First-principles data

AlGa$_{3}$InP$_{5}$ (No. 160), +1.5% equibiaxial strain in (0001) by HSE03 => computed band gap 1.7 eV
Ge2Sn3SiN8 (Pm), +1.5% biaxial strain in the (100) plane by GGA-PBE => computed band gap 0.7 eV
Pd$_{2}$TeSe (No. 187), at p = 3 GPa by GGA-PBEsol => computed band gap 0.0 eV
Bi$_{2}$Na$_{2}$SO$_{3}$ (No. 44) by HSE06@PBE => computed band gap 2.2 eV
ScB$_{5}$P$_{6}$ (No. 189), in the unit cell of AlB$_{5}$P$_{6}$ by LDA => computed band gap 0.0 eV
ZrMoSi (P-62m) by GGA-PBE => computed band gap 0.0 eV
palladium monogermanide (No. 194), initial structure: wurtzite by SCAN => computed band gap 0.0 eV
SnGeSi$_{2}$O$_{8}$ (No. 6) by HSE06@PBE => computed band gap 3.9 eV
Sn$_{2}$S$_{2}$SeTe (No. 156), +2% equibiaxial strain in (0001) by PBE+D3(BJ) => computed band gap 0.0 eV
1T-SnSe2 (P-3m1), -2% biaxial strain in the (0001) plane by vdW-DF => computed band gap 0.6 eV [lab value: unstrained SnSe2 (trigonal, P-3m1): band gap 0.97 eV (indirect)]
nickel phosphorus trisulfide (No. 12), +1% uniaxial deformation along [100] by LDA (remark: doubtful: the gap is so narrow that the bands may be crossed or inverted) => computed band gap 0.1 eV [lab value: unstrained NiPS3 (C2/m): band gap 1.6 eV]
LiAuTa$_{2}$ (No. 47) by GGA-PBE => computed band gap 0.0 eV
In$_{3}$PAsSb (No. 44) by HSE => computed band gap 0.4 eV
RbCs$_{2}$I$_{3}$ (No. 139), +3% uniaxial deformation along [001] by GW (G₀W₀@PBE) => computed band gap 6.0 eV
sodium niobate (No. 38) by PBE0 => computed band gap 4.2 eV [lab value: NaNbO3 (perovskite, Pbcm): band gap 3.3 eV]
Mo$_{5}$W$_{3}$N$_{8}$ (No. 12) by GGA-PBEsol => computed band gap 0.0 eV
Ge$_{3}$Si$_{3}$N$_{8}$ (No. 174), -1% equibiaxial strain in (0001) by HSE06@PBE => computed band gap 4.9 eV
VTaC$_{2}$ (No. 187), +2% strain along the [0001] axis, no transverse cell relaxation by GGA-PBE => computed band gap 0.0 eV
KLiH2S2 (P-4m2) by GW (G₀W₀@LDA) => computed band gap 5.0 eV
anatase hafnium oxide by PBE0@PBE => computed band gap 7.0 eV [lab value: HfO2 (amorphous): band gap 5.7 eV (electron energy loss spectroscopy)]
SnZn$_{2}$GeO$_{6}$ (No. 146), +3% equibiaxial strain in (10$\bar{1}$0) by HSE06@PBE => computed band gap 2.4 eV
In2O3 (Pnma) by r²SCAN+D4 => computed band gap 0.9 eV [lab value: In2O3 (Ia-3): band gap 2.6 eV]
Rh$_{2}$LaAs$_{2}$ (No. 129), +1.5% equibiaxial strain in (001) by LAK => computed band gap 0.0 eV [lab value: unstrained Rh2LaAs2 (tetragonal CaBe2Ge2-type, P4/nmm): band gap 0 eV (metallic, no gap)]
potassium cadmium trichloride (No. 221) by HSE06@PBE => computed band gap 3.1 eV